First-principles data

compound & symmetry & method & volume [Å³/atom] & experiment \\
\hline
EuGa2Se4 & Fddd & PBEsol & 25.2 & volume = 26.18 Å³/atom (diffraction) \\